Simulation summary

formula, space group, system, measured, functional, remark, result
CsKH4N2, Pm, -, -, rMS-RPBEl, doubtful: it includes the strain energy of another functional's geometry, ΔEf -0.20 eV per atom
Ga5PAs4, I-4m2, -, -, GFN1-xTB (tight binding), -, elastic tensor component C44 38.71 GPa; Hill-averaged Poisson ratio 0.276; empirical Vickers hardness estimate 4.645 GPa; polycrystalline longitudinal sound velocity 4.572 km s⁻¹; polycrystalline shear wave velocity 2.542 km s⁻¹; elastic Debye temperature θD 293.4 K
Rb2MgGeTe4, I-42m, under biaxial strain of -1.6% in the (100) plane, -, DFT (r2SCAN), doubtful, total (electronic + ionic) dielectric constant 8.5
CsBaSrO6I, R3, -, -, hybrid DFT (HSE06), -, computed band-gap energy 4.16 eV
Mg3Zn2S3Se2, R3m, uniaxial [1-100] strain of -1.5%, -, DFT (PBEsol), -, V/N 22.4 Å³ per atom
cadmium silicon phosphide, I-42d, "(100) biaxial strain, ε∥ = +2%, ε⊥ = 0", -, DFT (r2SCAN), -, average nearest-neighbor distance 2.362 Å; shortest Cd–X distance (X in the first shell) 2.600 Å; longest Cd–X distance (X = first-shell neighbor) 2.604 Å
indium monoxide, I4/mmm, -, -, PBEsol on HSE06 bands+SOC, -, "directionally averaged electron mobility at room temperature 719.4 cm²/Vs; electron mobility (⊥ c, 300 K) 489.2 cm²/Vs; μn (∥ c, T = 300 K) 1180 cm²/Vs; hole mobility μh at room temperature (averaged over directions) 82.52 cm²/Vs; μh,ab (300 K) 8.347 cm²/Vs; mobility of holes in the c direction at room temperature 230.9 cm²/Vs"
Cu2PtAl3, Cmmm, -, -, PET-OMat-S (machine-learned potential), without LO-TO splitting, highest Γ-point phonon frequency 351 cm^-1
CsSrSb2As2, Pm, -, -, MACE-MPA-0 (machine-learned potential), without LO-TO splitting, highest Γ-point phonon frequency 180 cm^-1
SnSi3, P-4m2, uniaxial [100] strain of -1.5%, -, revM11, -, computed min. direct gap 4.782 eV
ReB2-type ruthenium diboride, -, -, RuB2 (Pmmn): volume = 8.97 Å³/atom (diffraction), mBEEF, -, V/N 8.7 Å³ per atom
CaF2, Fm-3m, -1.5% uniaxial strain along [111], unstrained CaF2 (Fm-3m): band gap = 11.92 eV, HSE12s, -, computed band-gap energy 9.97 eV
Ba2SrCa, Imm2, -, -, SOGGA, -, V/N 51.4 Å³ per atom
Cs2SiP2, Ibam, -, -, MS-PBEl, -, ΔEf -0.53 eV per atom
Sc6Bi2SbS3, C2/m, uniaxial [010] strain of +0.8%, -, HISS, -, V/N 21.6 Å³ per atom
MgSbO2F, P21/m, uniaxial [001] strain of +1%, -, r2SCAN+rVV10, -, computed min. direct gap 4.184 eV
B1 magnesium selenide, -, -, -, r2SCAN+D4, -, V/N 20.1 Å³ per atom
Na2TlPSe4, I-42m, -, -, DFT (r2SCAN), without LO-TO splitting, highest Γ-point phonon frequency 417 cm^-1
MgIn2SnN4, I-42m, cell parameters taken from MgGa2SnN4, -, DFT (PBEsol), doubtful, total (electronic + ionic) dielectric constant 10.2
SnIn, C2/m, -, -, DFT (PBEsol), -, V/N 26.1 Å³ per atom
VTa2, P-3m1, cell parameters taken from VMo2, -, DFT (r2SCAN), -, average nearest-neighbor distance 2.655 Å; mean Ta-site bond distance (CN = 8) 2.685 Å
In5AlP4As2, P3m1, -, -, DFT (PBEsol), -, polycrystalline shear wave velocity 2.571 km s⁻¹; elastic Debye temperature θD 290.6 K
CdI2-type nickel dioxide, -, -, -, DFT (LDA), -, V/N 8.9 Å³ per atom
In2GaAlP3Sb, Cm, under biaxial strain of -1% in the (001) plane, -, hybrid DFT (HSE06), -, V/N 24.7 Å³ per atom
MnZnS2, P-4m2, cell parameters taken from MnZnSe2, -, MGGAC, -, magnetic moment per atom 0.00 Bohr magnetons per atom
chalcopyrite magnesium silicon phosphide, -, uniaxial [110] strain of -1%, unstrained MgSiP2 (I-42d): volume = 20.65 Å³/atom (diffraction), SevenNet-0 (machine-learned potential), -, V/N 21.2 Å³ per atom
Ta3CrRu4, Im-3m, -, -, DFT (PBEsol), -, elastic tensor component C44 127.3 GPa; highest spin moment of any atom 2.965 μB; Hill-averaged Poisson ratio 0.367; polycrystalline longitudinal sound velocity 5.141 km s⁻¹; polycrystalline shear wave velocity 2.359 km s⁻¹; elastic Debye temperature θD 321.4 K
Cd3ZnS3Te, P3m1, +1.5% biaxial strain in the (0001) plane, -, PET-OMat-S (machine-learned potential), -, V/N 27.4 Å³ per atom
Y2PdAg, P4/mmm, -, -, DFT (LDA), -, electronic DOS in a window of about ±0.2 eV centered on the Fermi energy 0.781 states/eV per atom
BaSrB2O5, P1, -, -, MACE-MPA-0 (machine-learned potential), -, bulk modulus 65 GPa
HfRhPtAu, Pmmm, -, -, DFT (LDA), -, ΔEf -0.89 eV per atom
LaIrPt, Imma, cell parameters taken from LaIrNi, -, DFT (r2SCAN), -, intrinsic resistivity at 300 K 33.1 uOhm cm